With PET-OMat-S (machine-learned potential), we obtain for NbTaC2 (space group P4/mmm) an average volume per atom of 11.3 A^3/atom.
Calculations on Zr3HfSe8 (space group P-43m) with PET-OMAD-S (machine-learned potential) yield an average volume per atom of 23.3 A^3/atom.
With PBEsol, we obtain for Mo3Ru3Al5 (space group Cm) (+2.4% biaxial strain in the (001) plane) an average volume per atom of 14.8 A^3/atom.
With r2SCAN, we obtain for Cd4Zn2SSe5 (space group P3m1) (-1.5% biaxial strain in the (0001) plane) an average volume per atom of 25.7 A^3/atom.
Calculations on Cu3IrTi4 (space group P4/mmm) with PBE yield an average volume per atom of 14.7 A^3/atom.
With PET-OMat-S (machine-learned potential), we obtain for MnFe2Pd4Ni5 (space group P4mm) (-2.4% biaxial strain in the (110) plane) an average volume per atom of 12.3 A^3/atom.
Calculations on Ti2N2O (space group Cmc21) with r2SCAN yield an average volume per atom of 16.4 A^3/atom.
Calculations on Ga2PAs (space group Pmn21) with GFN1-xTB (tight binding) yield an average volume per atom of 23.2 A^3/atom.
Calculations on Sn6PAs3 (space group R-3m) (pressurized to 1 GPa) with PBEsol yield an average volume per atom of 28.8 A^3/atom.
With PBEsol, we obtain for Mn2STe (space group R-3m) an average volume per atom of 18.0 A^3/atom.
With SevenNet-0+D3(BJ) (machine-learned potential), we obtain for YNaOS (space group Pmm2) an average volume per atom of 22.5 A^3/atom.
With MACE-MPA-0 (machine-learned potential), we obtain for kesterite-type ZnCu2GeTe4 ((001) biaxial strain, ε = -1.6%) an average volume per atom of 28.0 A^3/atom.
With PET-OMAD-S (machine-learned potential), we obtain for AlGa5N6 (space group P3m1) ((0001) biaxial strain, ε = +1.6%) an average volume per atom of 11.5 A^3/atom.
With PBEsol, we obtain for Mg3ZnO4 (space group Cmmm) (-3% biaxial strain in the (001) plane) an average volume per atom of 9.0 A^3/atom.
With PBE, we obtain for tetragonal TiSrO3 (space group I4/mcm) ((001) biaxial strain, ε = -1.2%) an average volume per atom of 12.0 A^3/atom. As measured, unstrained TiSrO3 (I4/mcm) has a volume of 11.84 Å³/atom (diffraction).
With MACE-MPA-0 (machine-learned potential), we obtain for In3As2Sb (space group Imm2) an average volume per atom of 31.8 A^3/atom.
Calculations on K2SbNbO6 (space group Pmm2) with PBEsol yield an average volume per atom of 12.6 A^3/atom.
Calculations on beta-GaN with PET-OMAD-S (machine-learned potential) yield an average volume per atom of 11.4 A^3/atom. Measurements on GaN (P63mc) find a volume of 11.52 Å³/atom (diffraction).
With PBE, we obtain for Ba2LaTaO6 (space group R-3) (-2.25% uniaxial strain along [0001]) an average volume per atom of 16.4 A^3/atom.
Calculations on PtFe (space group Pm-3m) with AM05 (remark: not the ground state) yield an average volume per atom of 13.7 A^3/atom. When PtFe (P4/mmm) is measured, the volume is 13.80 Å³/atom (diffraction).
Calculations on VZr2Hf2N5 (space group R-3m) with PET-OMat-S (machine-learned potential) yield an average volume per atom of 11.4 A^3/atom.
With r2SCAN, we obtain for Li2SbAsO6 (space group R-3) (R-3 order with 0% unlike pairs) an average volume per atom of 10.3 A^3/atom.
With PBEsol, we obtain for Ga2AlAs2Sb (space group P3m1) (+1% uniaxial strain along [11-20]) an average volume per atom of 24.8 A^3/atom.
Calculations on MgO (space group P42/mnm) with PET-MAD-S 1.6 (machine-learned potential) yield an average volume per atom of 12.4 A^3/atom. When MgO (Fm-3m) is measured, the volume is 9.34 Å³/atom (diffraction).
With SevenNet-0 (machine-learned potential), we obtain for Sn2AgAu2 (space group I41/amd) an average volume per atom of 23.4 A^3/atom.
Calculations on AlIn3P3As (space group Amm2) with PET-OMat-S (machine-learned potential) yield an average volume per atom of 20.7 A^3/atom.
Calculations on SnCuO2 (space group P4mm) with vdW-DF (remark: doubtful: it relaxed to a cell whose proportions differ from the given one's by over 8%) yield an average volume per atom of 17.4 A^3/atom.
Calculations on VOF3 (space group P21/c) ((010) biaxial strain, ε = +1.5%) with PET-OMat-S+D3(BJ) (machine-learned potential) yield an average volume per atom of 14.1 A^3/atom. In experiments on unstrained VOF3 (P21/c), the volume is 13.02 Å³/atom (183 K, diffraction).
Calculations on Pt2Ni2GeSi3 (space group Pm) (uniaxial strain ε = +0.8% along [010]) with RPBE yield an average volume per atom of 14.6 A^3/atom.
With PBE, we obtain for Al2MnAg (space group P4/mmm) an average volume per atom of 14.8 A^3/atom.
With PBEsol, we obtain for HfTiO4 (space group Pmn21) (-2.4% biaxial strain in the (010) plane) an average volume per atom of 18.0 A^3/atom.
Calculations on Ru7Pt3 (space group Amm2) with PET-MAD-S 1.6 (machine-learned potential) yield an average volume per atom of 14.0 A^3/atom.